Simulation summary

| Crystal | Symmetry | System | experiment | Functional | Cell volume per atom [Å³ per atom] |
|---|---|---|---|---|---|
| LaNaCs2Cl6 | P4/mmm | at 6 GPa | - | MACE-MPA-0 (machine-learned potential) | 28.7 |
| MnZnSb2O7 | C2 | -0.8% uniaxial strain along [010] | - | LDA | 13.6 |
| Fe2TiO5 | Cmc21 | -1.5% uniaxial strain along [100] | unstrained Fe2TiO5 (C2/c): volume = 10.43 Å³/atom (diffraction) | PBE | 11.7 |
| HfZrNbN3 | I4mm | - | - | PBEsol | 11.2 |
| MnVB4 | Pmmm | - | - | PBE | 7.7 |
| GeSiC2 | P-4m2 | - | - | PBE+D3 | 11.3 |
| alpha-AlCe3 | - | - | volume = 29.27 Å³/atom (diffraction) | PBE | 25.8 |
| ScYAlN3 | P3m1 | - | - | optB88-vdW | 11.6 |
| Mo3NbAs4 | Pm | +0.5% biaxial strain in the (001) plane | - | PET-MAD-S 1.6 (machine-learned potential) | 16.8 |
| PbHfO2S | P4/mmm | at 3 GPa | - | PBE | 17.4 |
| AlZr4SiC2 | Pm | at 20 GPa | - | PBEsol | 14.4 |
| Ga5In3Sb8 | Pm | +1% uniaxial strain along [001] | - | PBE | 32.6 |